Computed values

Task: estimate the r2SCAN+D4 result for hexagonal AlN2Cl3 [P6_3mc] (remark: without LO-TO splitting).
Answer: top zone-centre optical mode 2425 1/cm

Task: estimate the r2SCAN+rVV10 result for calcite LuBO3 [R-3c] (remark: without LO-TO splitting).
Answer: top zone-centre optical mode 1251 1/cm

Task: estimate the PBEsol+U result for monoclinic KCrCl3 [C2/c] (remark: without LO-TO splitting).
Answer: top zone-centre optical mode 309 1/cm

Q: What does r2SCAN give for monoclinic La2(CN2)3 [C2/m] (remark: without LO-TO splitting)?
A: The top zone-centre optical mode is 2063 1/cm.
In the lab, La2(CN2)3 (C2/c) shows a highest zone-centre phonon of 2029 cm⁻¹ (powder, FT-IR in KBr pellet).

Task: estimate the r2SCAN+rVV10 result for alpha-CsPbI3 (remark: without LO-TO splitting).
Answer: top zone-centre optical mode 85 1/cm

Q: What does r2SCAN+D4 give for trigonal HfMoO4(TeO3) [P3] (remark: without LO-TO splitting)?
A: The top zone-centre optical mode is 993 1/cm.

Q: What does PBE+U+D3 give for CdCl2-type NiCl2 (remark: without LO-TO splitting)?
A: The top zone-centre optical mode is 276 1/cm.

Task: estimate the HSE06 result for orthorhombic LiBO2 [Pna2_1] (remark: without LO-TO splitting).
Answer: top zone-centre optical mode 1144 1/cm

Task: estimate the r2SCAN result for scheelite-type HfSiO4 [I4_1/a] (remark: without LO-TO splitting).
Answer: top zone-centre optical mode 900 1/cm
As measured, HfSiO4 (I41/amd) has a highest zone-centre phonon of 1022 cm⁻¹ (powder, Raman spectroscopy).

Task: estimate the HSE06 result for cubic RaBaHf2O6 [Fm-3m] (remark: without LO-TO splitting).
Answer: top zone-centre optical mode 804 1/cm

Task: estimate the r2SCAN+rVV10 result for rhombohedral Al3AsO6 [R-3] (remark: without LO-TO splitting).
Answer: top zone-centre optical mode 862 1/cm

Task: estimate the r2SCAN+rVV10 result for cubic Cs2LiAcBr6 [Fm-3m] (remark: without LO-TO splitting).
Answer: top zone-centre optical mode 227 1/cm